Computed values

We ran HSE06+D3 on rocksalt YbS and found that its theoretical energy band gap is 0.73 eV. In experiments on it, the optical gap is 0.98 eV (optical spectroscopy).
We ran PET-OMATPES (a learned potential that was trained on r²SCAN), at its own relaxed structure and not DFT's on C54 TiSi2 in Fddd and found that its volume per atom is 14.0 A^3/atom. As measured, it has a volume of 14.14 Å³/atom (diffraction).
When Cd4As2Br3 in Pa-3 (after r2SCAN+rVV10 structural relaxation) is calculated with G₀W₀@r²SCAN, plus r²SCAN's shift by spin-orbit coupling, the theoretical minimum vertical gap between the valence and conduction bands is 2.12 eV.
We ran r²SCAN on K2FeGe3Se8 in P21 and found that its ΔEf is -0.66 eV per atom.
When zircon-type YAsO4 in I41/amd is calculated with rev-vdW-DF2, the theoretical minimum vertical gap between the valence and conduction bands is 3.93 eV.
When Heusler Ni2MnIn is calculated with vdW-DF3-opt2, the volume per atom is 13.5 A^3/atom. In experiments on it, the volume is 14.01 Å³/atom (diffraction).
We ran revTPSS on marcasite-type FeSe2 in Pnnm and found that its K0 is 129 GPa. Experimentally, FeSe2 (Pnnm) has a bulk modulus of 114.1 GPa (marcasite, single crystal, 298 K, third-order Birch-Murnaghan fit, K0' fixed at 4.6, single-crystal X-ray diffraction).
When FeGe(OH)6 in P1 is calculated with r²SCAN+U, the ΔEf is -1.36 eV per atom.
When Be4B in P4/nmm is calculated with HSEsol, the unit-cell parameter a is 3.331 angstrom and the c lattice constant is 6.986 angstrom. Experiment gives it a = 3.369, c = 7.05 Å (diffraction).
When AgGaTe2 in I-42d is calculated with GGA-PBEsol, the volume per atom is 29.8 A^3/atom. In the lab, AgGaTe2 (I-42d) shows a volume of 29.51 Å³/atom (diffraction).
We ran GGA-PBE on BaMn2As2 in I4/mmm and found that its volume per atom is 22.4 A^3/atom.
We ran B3LYP on PrRu4P12 in Im-3 and found that its C33 is 290 GPa, its C44 is 110 GPa and its C66 is 110 GPa.
We ran B3LYP on HfRh3 in Pm-3m and found that its volume per atom is 15.5 A^3/atom. When it is measured, the volume is 14.96 Å³/atom (diffraction).
We ran HSE on MgNi3C in Pm-3m and found that its ΔEf is -0.11 eV per atom.
When Heusler Pd2ZrAl in Fm-3m is calculated with r²SCANh, the unit-cell parameter a is 6.413 angstrom. In experiments on it, a = 6.394 Å (polycrystal, powder X-ray diffraction).
We ran PBE0 on DyFeO3 in Pnma (remark: of the electrons alone, at long wavelengths) and found that its n is 2.22 and its optical anisotropy Δn is 0.0497. In the lab, DyFeO3 (Pnma) shows a size of the birefringence of 0.034 (orthorhombic perovskite, at 633 nm).
We ran r²SCAN on Zn2Mo3O8 in P63mc and found that its volume per atom is 11.0 A^3/atom. In experiments on Zn2Mo3O8 (P63mc), the volume is 11.06 Å³/atom (293 K, diffraction).
When BaMnO3 in P63mc (structure relaxed with r2SCAN+D4) is calculated with HSE (remark: on the structure from r²SCAN+D4, of the electrons alone, at long wavelengths), the n is 2.13 and the optical anisotropy Δn is 0.479.
We ran SCAN on CeTe3 in Cmcm and found that its ΔEf is -1.12 eV per atom.
When PbVO2(SeO3)F in Pbca is calculated with BLYP, the theoretical energy band gap is 2.86 eV. In experiments on PbVO2(SeO3)F (orthorhombic), the band gap is 2.69 eV.
When calcite-type NiCO3 is calculated with r²SCAN0, the spin moment per Ni atom is 1.77 Bohr magnetons. As measured, it has an ordered moment of 1.9 μB (for Ni, at 4.5 K, by neutron diffraction, on a powder).
When monoclinic perovskite BiMnO3 in C2/c is calculated with optB88-vdW, the net magnetic moment μ is 0.80 μ_B/atom. When it is measured, the saturation moment per atom is 0.72 μB (monoclinic perovskite).
When CeS in Fm-3m is calculated with r²SCAN+rVV10 (remark: in its own antiferromagnetic order), the net magnetic moment μ is 0.00 μ_B/atom.
We ran B3LYP on tetragonal Fe2B in I4/mcm and found that its ΔEf is -0.09 eV per atom. Measurements on it find a formation enthalpy of -71.13 kJ/mol (298 K).